DFT results

crystal  symmetry  case  theory  remark  result  expt.
wurtzite-derived Mg2N3P  -  -  hybrid DFT (HSE06)  -  a-axis lattice constant 9.701 Å; lattice parameter b 5.641 Å; lattice constant c 4.693 Å; D_calc 3.145 g/cm^3; average distance from each atom to its closest neighbor 1.774 Å; minimum distance from P to its nearest neighbors 1.611 Å  a = 9.705 Å (powder X-ray diffraction, on the paper's own axes)
AuCl3  P21/c, no. 14  +3% (001) biaxial strain  r2SCAN+D3(BJ)  -  a-axis lattice constant 6.666 Å; lattice parameter b 11.27 Å; lattice constant c 6.219 Å; D_calc 4.732 g/cm^3; average distance from each atom to its closest neighbor 2.283 Å; minimum distance from Au to its nearest neighbors 2.257 Å  AuCl3 (P21/c): a = 6.57, b = 11.04, c = 6.44 Å (X-ray cell quoted from Acta Cryst. 11, on the paper's own axes); unstrained AuCl3 (P21/c): density = 4.7 g/cm³
MnPd  P4/mmm, no. 123  P = 12 GPa  DFT-PBEsol  not the ground state; doubtful  a-axis lattice constant 2.831 Å; lattice constant c 3.373 Å; largest Mn–ligand distance in the first coordination shell 2.831 Å  MnPd (P4/mmm) at ambient pressure: a = 2.877, c = 3.585 Å (diffraction)
BaPbRhGe2  I4mm  -  DFT (r2SCAN)  -  a-axis lattice constant 4.710 Å; lattice constant c 10.73 Å; D_calc 8.268 g/cm^3; average distance from each atom to its closest neighbor 2.746 Å  -
Cl8OPSb  Pnma, no. 62  P = 1 GPa  r2SCAN+D3(BJ)  -  a-axis lattice constant 15.89 Å; lattice parameter b 7.806 Å; lattice constant c 8.639 Å; D_calc 2.803 g/cm^3; average distance from each atom to its closest neighbor 2.071 Å; minimum distance from Sb to its nearest neighbors 2.152 Å  Cl8OPSb (Pnma): a = 16.42, b = 8.06, c = 8.93 Å (diffraction, on the paper's own axes)
Mn4Ni2PdRh  Cmmm, no. 65  P = 10 GPa  DFT-PBEsol  -  a-axis lattice constant 5.044 Å; lattice parameter b 9.954 Å; lattice constant c 3.542 Å; D_calc 10.21 g/cm^3; average distance from each atom to its closest neighbor 2.390 Å; average Rh-site bond length (12 nearest neighbors) 2.525 Å  -
HfZr3STe7  P3m1  -0.8% biaxial strain in the (0001) plane  r2SCAN+D3(BJ)  -  a-axis lattice constant 3.906 Å; lattice constant c 26.71 Å; D_calc 6.482 g/cm^3; average distance from each atom to its closest neighbor 2.834 Å; minimum distance from Hf to its nearest neighbors 2.866 Å; largest Hf–ligand distance in the first coordination shell 2.866 Å  -
Br6In2Zr  R-3, no. 148  -  r2SCAN+rVV10  -  a-axis lattice constant 7.498 Å; lattice constant c 17.70 Å; D_calc 4.627 g/cm^3; average distance from each atom to its closest neighbor 2.778 Å  -